Computed values

We ran GGA-PBE on ZnSiN$_{2}$ (zinc silicon nitride) [R$\bar{3}$m, No. 166] (+2% biaxial strain in the (11-20) plane) and found that its computed smallest direct gap is 2.597 eV.
When α-elemental tin is calculated with GFN1-xTB (tight binding) (remark: without LO-TO splitting), the highest optical phonon frequency at Γ is 213 cm-1. As measured, Sn (diamond cubic (alpha-Sn), Fd-3m) has a highest zone-centre phonon of 198 cm⁻¹ (film, 300 K, Raman spectroscopy).